Rb3Na2Br5 [I4/mmm, tetragonal]
functional: RPBE
hole effective mass (harmonic mean over directions): 2.056 m_e

K2AgTaS4 [Fddd, orthorhombic]
functional: r2SCAN meta-GGA
hole effective mass (harmonic mean over directions): 1.399 m_e

cinnabar CdTe [P3221], on the lattice of HgTe
functional: PET-MAD-S 1.6+D3(BJ) (machine-learned potential)
remark: doubtful
compression modulus: 40 GPa
lab value: unstrained CdTe (F-43m): bulk modulus = 43.7 GPa

Ga3AlSbPAs2 [Pm, monoclinic], (001)-plane biaxial strain: -1.5%
functional: GFN1-xTB (tight binding)
strain-induced change in total energy: 4.108 meV per atom
direction-averaged in-plane stress σ_ip (positive for tension): -1.826 GPa

spinel ZnCo2S4, +2.4% equibiaxial strain in (110), other strain components zero
functional: DFT (PBEsol)
calculated minimum direct band gap: 0.518 eV

Sn2CGe [P6_3mc, hexagonal], (0001)-plane biaxial strain: +1%
functional: optB86b-vdW
density of states within about 0.2 eV of the Fermi energy: 0.197 states/eV per atom

BaSnGe3O9 [P-6c2, hexagonal], (10-10)-plane biaxial strain: +1.2%
functional: DFT (PBEsol)
lattice constant c: 10.45 Å
mass density: 4.727 g/cm3
nearest-neighbor distance averaged over all atoms: 1.847 Å
smallest first-neighbour distance of barium: 2.778 Å
distance from barium to the furthest atom in its first coordination sphere: 2.812 Å
strain component in the direction normal to (10-10): -1.174 %
lab value: unstrained BaSnGe3O9 (P-6c2): a = 6.894, c = 10.233 Å (diffraction)

InAlPSb [R3m]
functional: DFT (PBE)
volume: 28 Å³/atom

BiTi2SbO6 [Cm, monoclinic]
functional: PET-OMat-S (machine-learned potential)
frequency of the lowest Γ-point optical mode (negative values denote imaginary frequencies): 37.63 1/cm

WO3 [Cmcm], +3.6% uniaxial strain along [001], other dimensions held
functional: DFT (PBEsol)
calculated band gap: 1.0 eV
lab value: unstrained WO3 (P21/c): band gap = 2.7 eV

BaMgHfZrO6 [I-4, tetragonal]
functional: r2SCAN meta-GGA
mass density: 6.654 g/cm3
nearest-neighbor distance averaged over all atoms: 2.161 Å
lattice parameter along the a axis: 5.651 Å
lattice constant c: 8.241 Å
mean Mg-site bond distance (CN = 4): 2.237 Å

WTiO4 [Cmmm, orthorhombic], 2.5 GPa
functional: DFT (PBEsol)
density of states within about 0.2 eV of the Fermi energy: 0.578 states/eV per atom

HfWO5 [I4mm, tetragonal]
functional: WC
enthalpy of formation: -2.7 eV atom⁻¹

BaSr2TiWO8 [R3m]
functional: DFT (PBEsol)
remark: doubtful
hole effective mass (harmonic mean over directions): 1.545 m_e

Ta2O5 [Pmm2, orthorhombic], (001)-plane biaxial strain: +1.2%
functional: PET-OMat-S+D3(BJ) (machine-learned potential)
remark: doubtful
strain-induced change in total energy: 4.110 meV per atom
direction-averaged in-plane stress σ_ip (positive for tension): 4.396 GPa

GaInAsSb [P3m1, trigonal]
functional: DFT-LDA
C44: 23.12 GPa